DFT (PBE) predicts that a (110)-oriented Cs2MoTlF6 surface (space group Fm-3m) (6.8 Å thick film) has an ionization potential of 2.93 eV.
SCAN predicts that Cd2PCl (space group P3m1) has a computed band gap of 0.00 eV.
MACE-MPA-0 (machine-learned potential) gives Ba2CaPbGe4O12 (space group I4/mmm) a bulk modulus of 158 GPa.
DFT-LDA predicts that MnCoNi2 (space group Pmmm) (remark: not the ground state) has a computed band gap of 0.00 eV.
DFT (PBEsol) predicts that a neutral Ga interstitial in AgCuGa2O4 (space group P-6m2) (32-atom cell) has a largest shift of a host atom of 1.838 Å.
r²SCAN+D3(BJ) predicts that In3Al2P3As2 (space group Cm) (remark: doubtful: it includes the strain energy of another functional's geometry) has an energy of formation of -0.47 eV per atom.
optB88-vdW predicts that a (11-20)-oriented GaAlNAs surface (space group P3m1) (5.4 Å thick film) has a computed smallest direct gap of 0.736 eV.
DFT (PBEsol) gives Zn substituting for Tl in Mo3TlTe3 (space group P63/m) (1 in 4) a lattice constant a of 9.328 Å, a lattice constant c of 4.571 Å, a mean distance from the doped site to its 9 nearest neighbours of 3.473 Å and a change in volume per atom of -1.292 %.
r2SCAN meta-GGA predicts that a neutral C interstitial (C_i) in Ti3MoAl8 (space group Imm2) (24 atoms per supercell) has a density of states within about 0.4 eV of the Fermi level of 0.476 states/eV per atom.
DFT (PBE) predicts that a (10-10)-oriented δ-AuSn surface (space group P63/mmc) (11.5 Å thick film) has a mean distance to the nearest neighbour of 2.842 Å, a distance between the film's outermost nuclei of 9.745 Å and a shortest distance between two atoms of 2.814 Å.
DFT (PBEsol) predicts that a neutral Ga vacancy (site 2 of 3) in InGa3O6 (space group R3) (40-atom cell) has a largest spin moment on one atom of 0.321 μB.
r2SCAN meta-GGA gives LiHS (space group Pmc21) a lattice constant a of 6.089 Å, a lattice constant b of 3.921 Å and a lattice constant c of 7.835 Å. Measurements on it find a = 6.149, b = 3.938, c = 7.834 Å (diffraction, on the paper's own axes).
DFT (PBEsol) gives a (111)-oriented Rb2SbCl6 surface (space group Fm-3m) (11.7 Å thick film) a work function of 5.25 eV.
DFT (PBE) predicts that Al3InSb3N (space group R3m) has a density of 4.757 g/cm³, a mean distance to the nearest neighbour of 2.291 Å, a lattice constant a of 8.253 Å, a lattice constant c of 10.21 Å, a mean distance from In to its nearest neighbour of 2.432 Å and a mean distance from Al to its nearest neighbour of 1.969 Å.
HSE06+D3(BJ) gives a (11-20)-oriented MgGeN2 surface (space group P3m1) (9.6 Å thick film) an ionization potential of 5.62 eV.
HSE06@PBE predicts that a (110)-oriented rock salt MgS surface (space group Fm-3m) (11.0 Å thick film) has a computed band gap of 2.80 eV.
r2SCAN meta-GGA gives a (010)-oriented IrPtGeSi surface (space group Pmn21) (11.0 Å thick film) a mean distance to the nearest neighbour of 2.440 Å, a distance between the film's outermost nuclei of 10.15 Å and a shortest distance between two atoms of 2.401 Å.
SevenNet-l3i5 (machine-learned potential) gives a Bi atom occupying a Si lattice site (Bi_Si) in CoNi3Si8 (space group Pm-3m) (1 out of 16) a substitution energy of 2.60 eV.
DFT (PBE) predicts that the (010) surface of TaW (space group Cmmm) (6.9 Å film) has a density of states within about 0.2 eV of the Fermi level of 0.936 states/eV per atom.
r²SCAN+D3(BJ) gives a (11-20)-oriented In3P2As surface (space group P3m1) (8.5 Å thick film) a computed smallest direct gap of 1.457 eV.
PBEsol+D3 gives a (11-20)-oriented MgZn4S4Se surface (space group R3m) (7.8 Å thick film) an ionization potential of 6.09 eV.
DFT (PBE) predicts that Sn3Ge (space group P-4m2) has a density of states within about 0.4 eV of the Fermi level of 0.125 states/eV per atom and an energy of mixing from Ge and Sn in the Fd-3m structure of 34.07 meV/atom.
revPBE+D3(BJ) gives a (0001)-oriented InC surface (space group P63/mmc) (5.0 Å thick film) a work function of 4.31 eV.
DFT (PBE) predicts that a 2D slab of GeBi2S2Te2 (remark: doubtful) has an electron affinity of 5.08 eV.
DFT-LDA gives a S atom occupying a N lattice site (S_N) (site 2 of 3) in Sc3AlN4 (space group Pmmm) (biaxial ε∥ = +0.75% in (100) ({110} in cubic indices), 1/16 substitution) (remark: doubtful: it includes the strain energy of another functional's geometry) a substitution energy of 1.76 eV.
r²SCAN+D3(BJ) gives a neutral P antisite on the Ga site (P_Ga) (next to 4 As) in In3Ga2P2As3 (space group R3m) (30-atom supercell, referenced to the pure elements) (remark: doubtful: it includes the strain energy of another functional's geometry) a defect formation energy of 2.64 eV.
DFT (PBEsol) gives a (11-20)-oriented CuPt-ordered In2AsSb surface (6.7 Å thick film) an ionization potential of 4.75 eV.
PBE+D3(BJ) predicts that In4AlP5 (space group R3m) has an energy of formation of -0.24 eV per atom.
PBE+D3(BJ) predicts that a sheet of SnGeS2Se2 (space group Pm) (2 layers) (remark: doubtful) has an electron affinity of 5.94 eV.
DFT (PBE) gives a (110) film of AgPb (about 13 Å thick, with Au for the outermost Ag) a work function of 4.05 eV.
GFN1-xTB (tight binding) predicts that a neutral W antisite on the Mo site (W_Mo) (site 2 of 2) in NbWMo2S8 (space group Pmm2) (24 atoms per supercell) has a density of states within about 0.4 eV of the Fermi level of 0.293 states/eV per atom.
HSE06@PBE predicts that a (11-20)-oriented rhombohedral BiAlO3 surface (space group R3c) (5.4 Å thick film) has a computed smallest direct gap of 3.789 eV.